DFT results

At the PBE+D3(BJ) level, trigonal InAl2Sb3 in P3m1 shows a computed lowest direct bandgap of 0.758 eV.

According to r2SCAN+D3(BJ), rhombohedral ordered Cd0.5Zn0.5S0.75Se0.25 in R3m has a computed lowest direct bandgap of 0.967 eV.

At the GW (G0W0 from LDA) level, hexagonal LiBaAs in P-6m2 shows a computed lowest direct bandgap of 0.791 eV.

According to GW (G0W0 from PBE), fluorite cadmium fluoride in Fm-3m (external pressure of 1.5 GPa) has a computed lowest direct bandgap of 6.401 eV. When CdF2 (Fm-3m) at ambient pressure is measured, the smallest direct gap is 8.4 eV.

At the DFT (PBE) level, double perovskite Cs2CuBiCl6 in Fm-3m (at 8 GPa) shows a computed lowest direct bandgap of 2.137 eV.

According to HSEsol, cubic Na2O (sodium oxide) in Pn-3m has a computed lowest direct bandgap of 1.804 eV.

At the HSE06+D3(BJ) level, a 2D slab of ordered Ge0.5Sn0.5I2 (both in-plane lattice constants changed by -1.5%) shows a computed lowest direct bandgap of 3.035 eV.

According to LDA (VWN), a sheet of SnBiSbS4 has a computed lowest direct bandgap of 0.837 eV.

At the PBE0@PBE level, trigonal ordered Mg2Ge0.5Si0.5O4 in P3m1 (uniaxial [0001] strain of +1.6%) shows a computed lowest direct bandgap of 6.454 eV.

According to GW (G0W0 from PBE), NaLi2H3 in P-3m1 (+2% uniaxial strain along [11-20]) has a computed lowest direct bandgap of 5.846 eV.

According to GW (G0W0 from PBE), hexagonal WSSe in P-6m2 has a computed lowest direct bandgap of 1.425 eV. As measured, WSSe (alloy, P63/mmc) has an optical gap of 1.77 eV (1 layer, micro-photoluminescence peak).

At the HSE06@PBE level, InGa3O6 in Cm (+0.8% uniaxial strain along [001]) shows a computed lowest direct bandgap of 3.297 eV. Measurements on In0.5Ga1.5O3 (alloy, monoclinic beta-Ga2O3 type (dominant), C2/m) find a band gap of 4.55 eV (film).

According to HSE06@PBE, GaAl5P6 in Cm (-1.6% uniaxial strain along [010]) has a computed lowest direct bandgap of 2.422 eV.

According to vdW-DF2, monoclinic BaSnO3 (barium stannate) in C2/m (constrained to the BaBiO3 lattice) has a computed lowest direct bandgap of 0.174 eV. In the lab, unstrained BaSnO3 (cubic perovskite, Pm-3m) shows a smallest direct gap of 3.5 eV (approximate).

According to HSE06@PBE, rhombohedral BaSnF6 (barium hexafluorostannate) in R-3 has a computed lowest direct bandgap of 7.875 eV.

At the DFT (PBE) level, Sn2Si5Ge7 in Imm2 (Imm2 order with 43% unlike pairs) shows a computed lowest direct bandgap of 0.344 eV.